DFT results

[HSE06 hybrid DFT] MgCdSSe (space group R3m), -0.75% biaxial strain in the (0001) plane: calculated VBM–CBM gap = 2.31 eV
[HISS] monoclinic Ba2MgCaSe4 (barium magnesium calcium selenide) (space group P2/m): calculated VBM–CBM gap = 2.96 eV
[evGW0@r²SCAN] δ-gallium monoselenide (space group P63mc): calculated VBM–CBM gap = 1.93 eV; vs observed: GaSe (P63mc): band gap 2.3 eV (film, 3 layers, 77 K, scanning tunnelling spectroscopy)
[HSE12] orthorhombic CsAuZnSe2 (cesium gold zinc selenide) (space group Cmme), strained +3.38% in shear between [001] and [100]: calculated VBM–CBM gap = 3.05 eV
[DFT (PBEsol)] ZnIn2O2Se2 (space group C2): calculated VBM–CBM gap = 0.00 eV
[DFT (PBEsol)] monoclinic ordered Si0.5Sn0.25Ge0.25 (space group Cc), uniaxial strain ∥ [001]: +2%: calculated VBM–CBM gap = 0.40 eV
[HSE12s] tetragonal Zr-Ir-Pd compound ZrIr2Pd (space group P4/mmm), constrained to the ZrIr2Ni lattice: calculated VBM–CBM gap = 0.00 eV
[HSE06 hybrid DFT] hexagonal Ru-Al compound Ru5Al (space group P-6m2): calculated VBM–CBM gap = 0.00 eV
[HISS] cubic ordered Y3Sn0.5Si0.5C (space group Fm-3m): calculated VBM–CBM gap = 0.00 eV
[r2SCAN meta-GGA] WPt2 (space group Immm), +1% biaxial strain in the (001) plane: calculated VBM–CBM gap = 0.00 eV
[HSE12s] orthorhombic LaCo2SbAs (space group Fmm2) (remark: doubtful: it relaxed to a cell whose proportions differ from the given one's by over 8%): calculated VBM–CBM gap = 0.00 eV
[rSCAN] cubic Pd-Cu-Zn compound PdCuZn2 (space group Fm-3m): calculated VBM–CBM gap = 0.00 eV
[HSE06 hybrid DFT] tetragonal Ag2CdSiTe4 (space group I-42m), constrained to the Ag2CdGeTe4 lattice: calculated VBM–CBM gap = 1.05 eV
[SOGGA] orthorhombic TiSnO4 (titanium tin oxide) (space group Cmmm): calculated VBM–CBM gap = 1.71 eV
[HSE06 hybrid DFT] trigonal CdZn2SeTe2 (space group P3m1): calculated VBM–CBM gap = 1.04 eV
[DSH] CaZnSbH (space group P3m1): calculated VBM–CBM gap = 1.70 eV